DFT results

AlBPSb (Pm, no. 6) was studied in MS-B86bl (remark: doubtful: it includes the strain energy of another functional's geometry), where its formation energy equals 0.0 eV per atom.
Hf$_{3}$S$_{3}$Se$_{2}$Te (P3m1, no. 156) was studied in rev-vdW-DF2, where its formation energy equals -1.4 eV per atom.
Within hybrid DFT (HSE06), MnPtPd$_{2}$ (P4/mmm, no. 123) (remark: doubtful: it includes the strain energy of another functional's geometry) is found to have a formation energy of -0.5 eV per atom.
TiNbSnS$_{6}$ (P$\bar{3}$1c, no. 163) was studied in r2SCAN+D3(BJ), where its formation energy equals -1.1 eV per atom.
Within DFT (r2SCAN), sodium bismuth tungstate (NaBiW$_{2}$O$_{8}$) (C2/m, no. 12) is found to have a formation energy of -2.2 eV per atom.
Au$_{2}$MgSiSeTe$_{3}$ (P1, no. 1) was studied in DFT (LDA) (remark: doubtful: it includes the strain energy of another functional's geometry), where its formation energy equals -0.2 eV per atom.
Within SCAN, Ba$_{2}$RhAu (R3m, no. 160) (remark: doubtful: it includes the strain energy of another functional's geometry) is found to have a formation energy of -0.5 eV per atom.
Sr$_{5}$BiPO$_{2}$ (Cm, no. 8) was studied in mBEEF, where its formation energy equals -1.9 eV per atom.
Fe2Pt4SeS3 (Cm) was studied in r2SCAN+rVV10, where its formation energy equals -0.1 eV per atom.
TaRuFeAl (F$\bar{4}$3m, no. 216) was studied in DFT (PBEsol), where its formation energy equals -0.6 eV per atom.
Within WC, KZnBi (P4/nmm, no. 129) is found to have a formation energy of -0.3 eV per atom.
SrPbGe$_{2}$O$_{6}$ (Fm$\bar{3}$m, no. 225) was studied in rSCAN (remark: doubtful: it includes the strain energy of another functional's geometry), where its formation energy equals -2.0 eV per atom.
Within DFT (PBEsol), Cu3AsCl3 (Pm) is found to have a formation energy of -0.3 eV per atom.
vanadium aluminum carbide (V$_{2}$AlC) (R$\bar{3}$m, no. 166) was studied in BLYP (remark: doubtful: it includes the strain energy of another functional's geometry), where its formation energy equals -0.5 eV per atom. When V2AlC (P63/mmc) is measured, the formation enthalpy is -188.3 kJ/mol (298 K, from measured equilibrium temperature).
Within SevenNet-l3i5 (machine-learned potential), Ti3Ir2NiGa2Si (Amm2) is found to have a formation energy of -0.8 eV per atom.
Within AM05, Ru$_{4}$CoPtAl$_{6}$ (P4/mmm, no. 123) (remark: doubtful: it includes the strain energy of another functional's geometry) is found to have a formation energy of -0.7 eV per atom.